First-principles data

With r²SCAN0, we obtain for cadmium gallium oxide (CdGa₂O₄) (P-42m) a computed smallest direct gap of 4.159 eV. As measured, CdGa2O4 (Fd-3m) has a band gap of 3.5 eV (powder, diffuse reflectance).

Calculations on Ba3As2P4N8O6 (P-1) (+1.2% uniaxial strain along [001]) with HSE yield a computed smallest direct gap of 5.309 eV, an energy relative to the unstrained cell of 0.945 meV/atom and a uniaxial stress, positive in tension of 1.835 GPa.

Calculations on calcium metavanadate (CaV₂O₆) (C2/m) with LDA yield a computed smallest direct gap of 2.692 eV.

Calculations on Pd₃Cs₂Se₄ (Fmmm) (lattice fixed to that of Cs₂Ni₃Se₄) with HSE yield a computed smallest direct gap of 1.885 eV.

With M06-SX, we obtain for CaMgRa₂Se₄ (P2/m) a computed smallest direct gap of 2.716 eV.

With HSE, we obtain for SnCdCuAgSe₄ (I-4) a computed smallest direct gap of 0.593 eV.

Calculations on Al₃In₂As₃P₂ (Imm2) (under 6 GPa pressure) with HSE yield a computed smallest direct gap of 1.872 eV.

With r²SCAN, we obtain for MgLiKS₂ (I-4m2) a computed smallest direct gap of 4.095 eV.

Calculations on Zn₄HgSe₂Te₃ (R3m) (uniaxially strained by +2.4% along [11-20], zero transverse strain) with Hartree-Fock yield a computed smallest direct gap of 6.052 eV.

With HSE03+SOC, we obtain for disilicon carbide (Si₂C) (I-4m2) (lattice fixed to that of Ge₂C) a computed smallest direct gap of 0.692 eV.

Calculations on InAl3PAs3 (P3m1) with LC-ωPBE yield a computed smallest direct gap of 6.393 eV.

Calculations on HgSnSrO₂Br₂ (Cm) with HSE yield a computed smallest direct gap of 3.298 eV.

Calculations on trigonal silver fulminate (AgNCO) (R-3) (under 12 GPa pressure) with r²SCAN+D3(BJ)-ATM yield a computed smallest direct gap of 3.247 eV.

Calculations on GaBP₂ (P-4m2) (under uniaxial strain of +1% in the [001] direction) with HSE yield a computed smallest direct gap of 1.554 eV.

Calculations on YVO4 (P2/c) (on the lattice of InVO4) with LDA yield a computed smallest direct gap of 2.005 eV. As measured, unstrained YVO4 (zircon, I41/amd) has a band gap of 3.8 eV (single crystal, optical absorption and reflectance).

Calculations on ZrMgBaSe₄ (P4/nbm) with HSE yield a computed smallest direct gap of 3.322 eV.

With HSE, we obtain for zinc aluminate spinel (Fd-3m) (-3% equibiaxial strain in (110), other strain components zero) a computed smallest direct gap of 6.378 eV.

With CAM-B3LYP, we obtain for VLi₅O₅ (C2/m) a computed smallest direct gap of 6.019 eV, a shear modulus (Hill average) of 76.83 GPa, a Young's modulus (Hill average) of 189.5 GPa, a Poisson's ratio (Hill average) of 0.233, a longitudinal speed of sound in a polycrystal of 8.701 km/s and a transverse speed of sound in a polycrystal of 5.131 km/s.

Calculations on RbBeP (P-6m2) (on the lattice of RbBeAs) with GGA-PBEsol yield a computed smallest direct gap of 1.083 eV.

With B3PW91, we obtain for ordered Hg₀.₅Mg₀.₅Se (Pmc2₁) a computed smallest direct gap of 1.899 eV.

Calculations on stannite-type ZnCu₂GeTe₄ (under uniaxial strain of -4.5% in the [110] direction) with HISS yield a computed smallest direct gap of 0.780 eV, an energy relative to the unstrained cell of 14.01 meV/atom and a uniaxial stress, positive in tension of -3.855 GPa.

With LDA+SOC, we obtain for Al₃P₂As (P3m1) (+2.25% equibiaxial strain in (0001), other strain components zero) a computed smallest direct gap of 1.979 eV.

With DD-RSH-CAM, we obtain for K4Cu4SeS3 (Imm2) a computed smallest direct gap of 2.074 eV.

With HSE, we obtain for MgCdSSe (P3m1) (+3% biaxial strain in the (0001) plane, other dimensions held) a computed smallest direct gap of 2.187 eV.